DFT results

Crystal & Space group & Case & Functional & Remark & Volume per atom [Å³/atom] & measured \\
\hline
Pb3 Rh2 Sn1 & Pn-3m & - & DFT-HSE06 & - & 23.1 & - \\
ordered InAs0.75P0.25 & Cm & - & GFN1-xTB (tight binding) & - & 27.6 & - \\
anatase (titanium dioxide) & - & -0.8% [001] uniaxial strain & DFT (LDA) & - & 11.0 & unstrained TiO2 (I41/amd): volume 12.01 Å³/atom (diffraction) \\
CuNbO3 & C2/m & - & DFT-r2SCAN & - & 13.8 & volume 13.54 Å³/atom (diffraction) \\
Cu1 Ga2 Li1 S2 Se2 & C2 & - & r2SCAN+rVV10 & - & 20.4 & - \\
HP-bismuth oxide & P31c & -0.8% isotropic strain within the (10-10) plane & DFT (LDA) & - & 15.1 & unstrained Bi2O3 (P-421c): volume 16.88 Å³/atom (diffraction) \\
F6 Pb1 Rb2 Zn1 & Fm-3m & - & DFT (LDA) & - & 16.3 & - \\
Cd3Zn3S2Te4 & P3m1 & - & Stillinger-Weber (force field) & - & 27.8 & - \\
S2 Se1 Sr3 & P-3m1 & - & PET-OMAD-S (machine-learned potential) & - & 27.6 & - \\
ordered MgS0.5Se0.5 & P3m1 & - & DFT-PBEsol & - & 24.3 & - \\
Cu2GaBO4 & I-4 & - & DFT-PBEsol & - & 9.7 & - \\
Hg4 Mg1 Se2 Te3 & I-4m2 & - & DFT (LDA) & - & 30.3 & - \\
C1 Ge1 Si1 & P3m1 & - & r2SCAN+SOC & - & 14.0 & - \\
Ba1 N1 O1 Y1 & P4/mmm & - & BLYP & - & 19.2 & - \\
Ir1 O8 Pt2 Ru1 & Immm & - & SevenNet-l3i5 (machine-learned potential) & - & 11.2 & - \\
Pd7 Ti1 & I4/mmm & -1.2% isotropic strain within the (100) plane & DFT-r2SCAN & - & 14.8 & - \\
Al1 H6 Ni1 & R-3 & - & DFT-PBEsol & - & 7.2 & - \\
Au1 Ru1 Sn1 Zn1 & F-43m & - & MACE-MPA-0 (machine-learned potential) & - & 16.6 & - \\
PtS & P42/mmc & - & GFN1-xTB (tight binding) & doubtful: it relaxed to a cell whose proportions differ from the given one's by over 8% & 18.6 & volume 18.36 Å³/atom (diffraction) \\
Au1 Mg1 Se4 Zn2 & I-42m & +1.2% isotropic strain within the (001) plane & PET-OMAD-S (machine-learned potential) & - & 23.9 & - \\
rutile tin dioxide & P4_2/mnm & +1.6% [110] uniaxial strain & DFT-HSE06 & - & 12.2 & unstrained SnO2 (P42/mnm): volume 11.91 Å³/atom (diffraction) \\
Ga3Al2N2P3 & R3m & - & DFT-PBEsol & - & 16.5 & - \\
Nb2 Pt1 Ta2 & Cm & +1.2% [010] uniaxial strain & HISS & - & 17.3 & - \\
hexagonal perovskite Ba5Nb4O15 & - & - & DFT-PBEsol & - & 14.1 & volume 14.28 Å³/atom (298 K, diffraction) \\